With LAK, we obtain for CaC2-type BaC₂ a cell length a of 4.409 Å and a c of 7.277 Å. When BaC2 (I4/mmm) is measured, a = 4.41, c = 7.07 Å (CaC2 type).

Calculations on A15 Mo₃Si (space group No. 223) with revPBE+D3 yield a cell length a of 4.829 Å. In the lab, it shows a = 4.89 Å (cubic).

Calculations on C15 SmRh₂ with LAK yield a cell length a of 7.695 Å. Experiment gives it a = 7.539 Å (MgCu2 type).

With LAK, we obtain for HgTe (space group No. 216) a cell length a of 6.718 Å. In the lab, HgTe (F-43m) shows a = 6.461 Å (zinc-blende).

Calculations on V₂AlC MAX phase with optB86b-vdW yield a cell length a of 2.893 Å and a c of 13.076 Å. Experimentally, it has a = 2.913, c = 13.14 Å (H phase (Cr2AlC type)).

Calculations on FeAl (space group Pm-3m) with PBEsol yield a cell length a of 2.846 Å. In the lab, FeAl (Pm-3m) shows a = 2.903 Å (CsCl type).

With r2SCAN+D4, we obtain for Pb2VO2(SeO3)2Cl (space group P21) a cell length a of 8.327 Å, a unit-cell edge length b of 5.285 Å, a c of 10.704 Å and a β of 111.67 degrees. Measurements on it find a = 8.333, b = 5.317, c = 10.71 Å (single crystal, 293 K, single-crystal X-ray diffraction, on the paper's own axes).

Calculations on ZnB12O14(OH)10 (space group P21/c) with r2SCAN+D3 yield a cell length a of 11.442 Å, a unit-cell edge length b of 8.532 Å, a c of 8.627 Å and a β of 102.56 degrees.